r²SCAN+rVV10 gives triclinic (ClO2F)(ClF3) in P1 a V/N of 15.6 Å^3/atom.
r²SCAN+rVV10 gives KCaCl3 in R3c a V/N of 28.9 Å^3/atom.
r²SCAN gives cubic rubidium nickel tribromide in Pm-3m a V/N of 27.2 Å^3/atom. In experiments on RbNiBr3 (P63/mmc), the volume is 28.40 Å³/atom (diffraction).
r²SCAN predicts that monoclinic dimanganese arsenide in Pm has a V/N of 15.3 Å^3/atom. When Mn2As (P4/nmm) is measured, the volume is 14.86 Å³/atom (diffraction).